{"compound": "orthorhombic SrPbHf2O6", "space_group": "Imm2, No. 44", "method": "GGA-PBEsol", "lowest optical phonon at the zone centre (negative if imaginary) [cm⁻¹]": 38.79, "mean electronic relative permittivity": 5.419, "long-wavelength refractive index (mean over directions)": 2.328}
{"compound": "monoclinic Al2InGa2As5", "space_group": "Cm, No. 8", "method": "r²SCAN", "hole mass (harmonic mean over directions) [m_e]": 0.194, "highest zone-centre vibration of the computed cell [cm⁻¹]": 361.5, "energy of mixing from Al3Ga2As5 and In3Ga2As5 in the Imm2 structure [meV/atom]": 4.265}
{"compound": "beta-Si3N4", "space_group": "P63/m", "system": "+1% biaxial strain in the (0001) plane", "method": "GGA-PBEsol", "volume [Å³/atom]": 10.6, "expt.": "unstrained Si3N4 (P63/m): volume 10.39 Å³/atom (200 K, diffraction)"}
{"compound": "orthorhombic Pb4SnS3Se2", "space_group": "Imm2, No. 44", "system": "-1% biaxial strain parallel to (100)", "method": "HSE", "calculated band gap [eV]": 0.41}
{"compound": "tetragonal Al4PAs2Sb", "space_group": "I-42m, No. 121", "method": "r²SCAN", "mean electron mass [m_e]": 0.26}
{"compound": "GaAlAs2", "space_group": "Pmm2", "system": "on the lattice of GaAlP2", "method": "GGA-PBEsol", "lowest optical phonon at the zone centre (negative if imaginary) [cm⁻¹]": 53.70}
{"compound": "monoclinic Y2H2SeS3", "space_group": "Pm, No. 6", "system": "uniaxial strain ∥ [010]: +0.75%", "method": "DD-r²SCANH", "calculated smallest direct gap [eV]": 4.010}
{"compound": "monoclinic Ba3Zn2Sb4", "space_group": "C2/m, No. 12", "method": "r²SCAN+SOC", "energy of formation [eV/atom]": -0.93}
{"compound": "BCl3", "space_group": "P63/m", "system": "at 1 GPa", "method": "r²SCAN+D3(BJ)", "calculated smallest direct gap [eV]": 5.307}
{"compound": "monoclinic In2BNP2", "space_group": "Cm, No. 8", "system": "constrained to the Ga2BNP2 lattice", "method": "GGA-PBEsol", "density of states within about 0.2 eV of the Fermi level [states/eV per atom]": 0.064}
{"compound": "orthorhombic FeSe2", "system": "+3% biaxial strain parallel to (010)", "method": "r²SCAN", "lowest optical phonon at the zone centre (negative if imaginary) [cm⁻¹]": 147.9, "mean lattice thermal conductivity at 300 K [W/(m K)]": 17.31, "mean lattice thermal conductivity at 300 K with a single isotope of each element [W/(m K)]": 19.98, "expt.": "unstrained FeSe2 (Pnnm): thermal conductivity 7.96 W/(m K) (polycrystal, 99.7% dense, 300 K, less the electrons' part, laser flash)"}
{"compound": "tetragonal Zr4CN2", "space_group": "I-4m2, No. 119", "method": "HSE", "energy of formation [eV/atom]": -1.37}